C7H11ClCuN2O (P-1): theory against experiment

Volume. Calculations give 9.24 Å³/atom with r²SCAN+rVV10, 9.465 Å³/atom with HSE06+D3(BJ), 9.284 Å³/atom with r²SCAN+D3(BJ), 9.331 Å³/atom with rVV10 and 9.42 Å³/atom with PET-OMat-S+D3(BJ) (machine-learned potential). In the lab it is 9.98 Å³/atom (293 K, diffraction).